Simulation summary

1. Bi12GeO20 (I23): a fit to the RPA's screening (on r2SCAN's bands) reciprocal screening length 1.29 Å⁻¹
2. α-Fe2O3 (R-3c): DFT-r2SCAN B_0 211 GPa; vs measured: bulk modulus = 202.7 GPa (hematite, polycrystal, 298 K, isothermal, ultrasonic interferometry)
3. Nb3Ir (Pm-3n): DFT-r2SCAN ΔE_f -0.49 eV per atom
4. BaAl2O4 (P6_322): DFT-r2SCAN calculated density 4.06 g cm⁻³, energy above the convex hull of competing phases -20 meV/atom, cohesive energy 6.26 eV per atom; vs measured: BaAl2O4 (P63): density = 3.99 g/cm³
5. Y2Co3P4 (P-4m2): r2SCAN+DMFT at 600 K with a fixed double counting, paramagnetic PM-state E_gap (DMFT) 0.0 eV, DFT+DMFT mass enhancement factor 1.49, γ_DMFT per f.u. 26.0 mJ/(mol K²), maximum instantaneous local moment along a single axis (DMFT) 1.35 μB, maximum persistent local magnetic moment along one axis in the paramagnetic state (DMFT) 0.31 μB
6. BaSiF6 (R-3m): DFT-HSE06 computed E_gap 10.16 eV
7. K2Fe5Se5 (I4/m): DFT-r2SCAN B_0 31 GPa
8. rock-salt KI, (210) face: r2SCAN+rVV10 surface energy per unit area 0.24 J/m2; vs measured: KI (Fm-3m): surface energy = 0.139 J/m² ((001) face, extrapolated to 0 K, cleavage or contact angle)
9. Mg2InSbN4 (Pmn2_1), (010) face: DFT-r2SCAN ionization energy 5.11 eV
10. Ti3Si (P6_3/mmc): DFT-r2SCAN ΔE_f -0.48 eV per atom
11. Ni3In2Se2 shandite, compare: mixture: RPBE RPBE equilibrium volume 18.38 Å3/atom, formation energy computed using the RPBE functional -0.266 eV per atom, largest atomic magnetic moment calculated with the RPBE functional 0.00 μB
12. zinc-blende InP, carriers: electrons: a model fitted to full electron-phonon transport (PBEsol, on bands fitted to HSE06's) peak directionally averaged thermoelectric power factor for electrons, predicted by a model fit to full matrix elements 14 μW/(cm K²)
13. Cd2Sb2O7 (C2/m): DFT-HSE06 magnetic moment 0.00 μ_B/atom
14. Ca2SiO4 (P-3m1): DFT-r2SCAN B_0 92 GPa; vs measured: Ca2SiO4 (P21/c): bulk modulus = 103 GPa (powder)
15. cubic Laves phase ZrCo2: DFT-r2SCAN ΔE_f -0.21 eV per atom; vs measured: formation enthalpy = -107 kJ/mol (298 K, direct synthesis calorimetry)
16. CaGdO2 (I4_1/amd): DFT-r2SCAN ΔE_f -3.04 eV per atom
17. Rh7In (Fm-3m): the RPA on the volume (on r2SCAN's orbitals) RPA equilibrium volume 14.41 Å3/atom
18. SmGa2 (P6/mmm): DFT-r2SCAN ΔE_f -0.81 eV per atom; vs measured: formation enthalpy = -221.1 kJ/mol, or -0.7638 eV/atom (high-temperature direct synthesis calorimetry)
19. Rb3AuGe4 (Pmmn), start: r²SCAN: GW (G0W0 from r2SCAN) computed E_gap 1.62 eV
20. K2Pb3MnO8 (R3m): DFT-HSE06 computed E_gap 1.31 eV
21. chalcopyrite CuAlS2 (I-42d): DFT-HSE06 computed E_g (direct) 3.17 eV; vs measured: band gap = 3.35 eV (chalcopyrite)
22. RuTaO4 (I41md): DFT-r2SCAN volume 11.2 Å3/atom
23. Na2Cu2Si4O11·2H2O (P-1): r2SCAN+rVV10 shear modulus μ 38 GPa, Young's modulus 97 GPa
24. Nb3MoRu (Cmcm): r2SCAN+rVV10 calculated density 9.60 g cm⁻³, energy above the convex hull of competing phases -11 meV/atom, cohesive energy 6.85 eV per atom, electronic density of states at the Fermi level N(E_F) 0.42 per eV per atom